Q: What does PBE0 give for In5P2As3 in Imm2?
A: The calculated direct gap Eg,dir is 1.254 eV.
Measurements on In5P2As3 (alloy, F-43m) find a band gap of 0.79 eV (film, 77 K, photoluminescence).

Q: What does GFN1-xTB (tight binding) give for SiGe in No. 166?
A: The frequency of the lowest Γ-point optical mode (negative values denote imaginary frequencies) is 64.73 cm^-1.

Task: estimate the PBE+D3 result for Ge2SiN4 in No. 9 (-0.5% equibiaxial strain in (001)).
Answer: CBM effective mass 0.30 m_0

Q: What does DFT (LDA) give for AgTe in No. 225 (remark: doubtful: it includes the strain energy of another functional's geometry)?
A: The energy per atom referenced to the Pnma structure is -48.39 meV per atom.

Q: What does DFT-PBE give for Mn3NiN in No. 123 (ε_[110] = +0.5%, uniaxial)?
A: The average DOS within approximately ±0.2 eV of the Fermi level is 0.859 states/eV per atom, the spin polarization near the Fermi level is 55.74 % and the largest atomic spin magnetic moment is 3.404 Bohr magnetons.

Task: estimate the DFT-PBE result for ScBa2NbO6 in No. 123 (+0.8% equibiaxial strain in (001)).
Answer: E_strain 1.760 meV per atom and avg. in-plane stress (+ = tension) 2.430 GPa

Task: estimate the DFT-PBEsol result for Pb2ZrTiO6 in No. 87.
Answer: lattice parameter a 5.655 Å, c-axis lattice parameter 8.119 Å, density 8.309 g/cc, average nearest-neighbor distance 2.111 Å, distance from zirconium to the closest atom in its first coordination shell 2.088 Å and d_max from Zr to its first coordination shell 2.090 Å

Task: estimate the SevenNet-l3i5 (machine-learned potential) result for Ge4Si in Imma (-1% biaxial strain in the (010) plane).
Answer: E_strain 1.799 meV per atom and avg. in-plane stress (+ = tension) -1.261 GPa

Task: estimate the hybrid DFT (HSE06) result for Na3InF6 in No. 225.
Answer: calculated band-gap energy 7.0 eV

Task: estimate the optB88-vdW result for LiAu2 in No. 164.
Answer: formation enthalpy -0.4 eV atom⁻¹

Task: estimate the DFT-PBEsol result for TlIn3Sb4 in No. 156.
Answer: mean atomic volume 35 A^3/atom

Task: estimate the DFT-PBEsol result for Sr2AlBiO6 in No. 123.
Answer: formation enthalpy -2.3 eV atom⁻¹

Task: estimate the DFT-PBE result for BiSeCl in No. 62 (strained +3.38% in shear between [010] and [001]).
Answer: reciprocal of the direction-averaged inverse hole effective mass 1.003 m_0

Q: What does DFT-PBE give for ZrB2 in P6/mmm (on the lattice of AlB2) (remark: without LO-TO splitting)?
A: The maximum zone-center phonon frequency (no LO-TO splitting) is 959 cm^-1.

Task: estimate the SCAN result for Hf2Ti7 in No. 38 (ε_[100] = +3%, uniaxial).
Answer: average DOS within approximately ±0.2 eV of the Fermi level 0.852 states/eV per atom

Task: estimate the MACE-MPA-0 (machine-learned potential) result for spinel CoRh2O4 (+2% equibiaxial strain in (001), other strain components zero).
Answer: E_strain 10.15 meV per atom and avg. in-plane stress (+ = tension) 6.853 GPa

Q: What does SevenNet-0+D3(BJ) (machine-learned potential) give for CdHg4Te5 in I-4m2?
A: The GH is 7.15 GPa, the isotropic Young's modulus in the Voigt–Reuss–Hill (VRH) scheme is 20.25 GPa, the C11 is 52.04 GPa, the C12 is 30.14 GPa, the C13 is 37.24 GPa and the C33 is 44.88 GPa.
Experiment gives Hg0.8Cd0.2Te (alloy, F-43m) a Young's modulus of 48.1 GPa (single crystal, (111) face, Bridgman-grown).

Q: What does DFT (r2SCAN) give for naquite (FeSi) (ε_[111] = -1.6%, uniaxial)?
A: The frequency of the lowest Γ-point optical mode (negative values denote imaginary frequencies) is 233.9 cm^-1.

Task: estimate the DFT-PBE result for C5Ge2Si5 in No. 25.
Answer: calculated band-gap energy 0.0 eV

Task: estimate the HSE06@PBE result for NaLaHf2O6 in No. 121.
Answer: calculated band-gap energy 6.1 eV

Task: estimate the DFT-PBEsol result for Sr2ZrHfO6 in No. 25.
Answer: mean atomic volume 14 A^3/atom

Task: estimate the SevenNet-l3i5 (machine-learned potential) result for Ge2SeTe in R-3m.
Answer: mean atomic volume 25 A^3/atom

Q: What does WC give for Ni2CuSn in Fm-3m (-2.4% uniaxial strain along [111])?
A: The calculated band-gap energy is 0.0 eV.

Q: What does vdW-DF-C09 give for wurtzite InAs in No. 186 (remark: doubtful)?
A: The C44 is 18.88 GPa, the ν (Hill average) is 0.335, the Vickers hardness predicted by an empirical model is 3.080 GPa, the longitudinal sound velocity vl (polycrystalline) is 3.880 km s⁻¹, the aggregate shear-wave velocity VS is 1.933 km s⁻¹ and the Debye temperature (elastic) is 210.5 K.
When InAs (F-43m) is measured, the Poisson's ratio is 0.3, the microindentation hardness is 380 kgf/mm², the longitudinal speed of sound is 4.2 km/s and the transverse speed of sound is 2.35 km/s. When InAs (sphalerite, F-43m) is measured, the Debye temperature is 249 K.

Q: What does r²SCAN+rVV10 give for GeGa2Sb2Te7 in No. 156?
A: The average DOS within approximately ±0.4 eV of the Fermi level is 0.296 states/eV per atom.

Task: estimate the DFT-PBEsol result for gamma-TiCu in No. 129 (remark: doubtful: it includes the strain energy of another functional's geometry).
Answer: formation enthalpy -0.1 eV atom⁻¹
When it is measured, the formation enthalpy is -22.2 kJ/mol (powder, calorimetry).

Q: What does DFT (LDA) give for ZrSnSSe3 in No. 156 (-1% equibiaxial strain in (0001))?
A: The E_strain is 1.997 meV per atom and the avg. in-plane stress (+ = tension) is -1.441 GPa.

Q: What does DFT-PBE give for Ag2In in P63/mmc (at 2.5 GPa)?
A: The mean atomic volume is 19 A^3/atom.

Q: What does DFT (LDA) give for RbNaPb2Cl6 in P4/mmm (at 3 GPa)?
A: The lattice parameter a is 5.315 Å, the c-axis lattice parameter is 10.72 Å, the density is 4.033 g/cc, the average nearest-neighbor distance is 2.867 Å, the distance from chlorine to the closest atom in its first coordination shell is 2.645 Å and the d_max from Cl to its first coordination shell is 2.716 Å.

Task: estimate the rev-vdW-DF2 result for BaSnO2 in No. 129 (remark: without LO-TO splitting).
Answer: maximum zone-center phonon frequency (no LO-TO splitting) 398 cm^-1

Task: estimate the vdW-DF2 result for In2GaAlP4 in No. 160 (ε_[11-20] = -2.4%, uniaxial).
Answer: reciprocal of the direction-averaged inverse hole effective mass 0.198 m_0

Task: estimate the PBE+D3(BJ) result for Hf2ZrSe3Te3 in No. 8.
Answer: lattice parameter a 19.78 Å, cell length b 3.797 Å, c-axis lattice parameter 6.406 Å, density 7.372 g/cc, average nearest-neighbor distance 2.731 Å and conventional-cell β 90.99 °